Simulation summary

GAM predicts that Co$_4$Al$_5$Si$_3$ in P$\bar{4}$3m, no. 215 has a speed of sound (longitudinal, polycrystalline) of 6.995 km/s, an aggregate shear-wave velocity V$_S$ of 3.428 km/s and a Θ$_D$ (elastic) of 479.4 K. PBEsol predicts that CoNiIn2 in P4/mmm has a speed of sound (longitudinal, polycrystalline) of 4.694 km/s, an aggregate shear-wave velocity V$_S$ of 2.355 km/s and a Θ$_D$ (elastic) of 320.5 K. PET-OMat-S (machine-learned potential) gives aluminium niobate in F$\bar{4}$3m, no. 216 a speed of sound (longitudinal, polycrystalline) of 7.562 km/s, an aggregate shear-wave velocity V$_S$ of 3.171 km/s and a Θ$_D$ (elastic) of 368.3 K. PBEsol predicts that Li$_9$BiSb$_2$ in Immm, no. 71 has a speed of sound (longitudinal, polycrystalline) of 4.068 km/s, an aggregate shear-wave velocity V$_S$ of 2.533 km/s and a Θ$_D$ (elastic) of 320.1 K. PET-OMAD-S (machine-learned potential) predicts that rocksalt gallium(III) nitride in Fm$\bar{3}$m, no. 225 has a speed of sound (longitudinal, polycrystalline) of 7.827 km/s, an aggregate shear-wave velocity V$_S$ of 4.573 km/s and a Θ$_D$ (elastic) of 715.2 K. As measured, GaN (P63mc) has a longitudinal speed of sound of 7.799 km/s (single crystal, average of measured single-crystal elastic constants), a transverse speed of sound of 4.44 km/s (from the single-crystal elastic constants) and a Debye temperature of 600 K (298 K). PBEsol gives Sc$_3$Co$_6$CdIn$_2$ in C2/m, no. 12 a speed of sound (longitudinal, polycrystalline) of 5.344 km/s, an aggregate shear-wave velocity V$_S$ of 2.818 km/s and a Θ$_D$ (elastic) of 386.9 K. PBEsol predicts that Ca$_2$ZnIn$_3$ in Cm, no. 8 has a speed of sound (longitudinal, polycrystalline) of 3.894 km/s, an aggregate shear-wave velocity V$_S$ of 2.239 km/s and a Θ$_D$ (elastic) of 254.4 K. PBEsol predicts that TaTiSi in Fmmm, no. 69 has a speed of sound (longitudinal, polycrystalline) of 6.199 km/s, an aggregate shear-wave velocity V$_S$ of 3.668 km/s and a Θ$_D$ (elastic) of 485.4 K. MACE-MPA-0 (machine-learned potential) predicts that TaRuPt$_4$ in F$\bar{4}$3m, no. 216 has a speed of sound (longitudinal, polycrystalline) of 4.572 km/s, an aggregate shear-wave velocity V$_S$ of 2.275 km/s and a Θ$_D$ (elastic) of 300.0 K. PBEsol gives VWNbC$_3$ in Imm2, no. 44 a speed of sound (longitudinal, polycrystalline) of 7.881 km/s, an aggregate shear-wave velocity V$_S$ of 4.583 km/s and a Θ$_D$ (elastic) of 701.8 K. PET-OMAD-S (machine-learned potential) predicts that zincblende gallium antimonide has a speed of sound (longitudinal, polycrystalline) of 3.861 km/s, an aggregate shear-wave velocity V$_S$ of 2.172 km/s and a Θ$_D$ (elastic) of 235.5 K. Measurements on it find a longitudinal speed of sound of 4.26 km/s (298 K), a transverse speed of sound of 2.52 km/s and a Debye temperature of 266 K (zincblende, 300 K). PBEsol gives Sr$_2$Zn$_3$NiSi$_4$N$_2$ in C222, no. 21 a speed of sound (longitudinal, polycrystalline) of 5.782 km/s, an aggregate shear-wave velocity V$_S$ of 3.166 km/s and a Θ$_D$ (elastic) of 417.4 K. HSE06 predicts that CrMoNi$_8$ in P4/m, no. 83 has a speed of sound (longitudinal, polycrystalline) of 6.200 km/s, an aggregate shear-wave velocity V$_S$ of 3.103 km/s and a Θ$_D$ (elastic) of 468.1 K. PBEsol gives Sr$_2$Pd$_2$Au$_2$Si$_3$Ge in C2, no. 5 a speed of sound (longitudinal, polycrystalline) of 4.363 km/s, an aggregate shear-wave velocity V$_S$ of 2.295 km/s and a Θ$_D$ (elastic) of 286.2 K. PET-OMat-S (machine-learned potential) gives In$_3$GaAlP$_5$ in Cm, no. 8 a speed of sound (longitudinal, polycrystalline) of 5.275 km/s, an aggregate shear-wave velocity V$_S$ of 2.974 km/s and a Θ$_D$ (elastic) of 341.3 K. PBEsol gives La$_4$Pd$_3$PtBi$_4$ in P$\bar{4}$3m, no. 215 a speed of sound (longitudinal, polycrystalline) of 3.634 km/s, an aggregate shear-wave velocity V$_S$ of 1.918 km/s and a Θ$_D$ (elastic) of 213.4 K.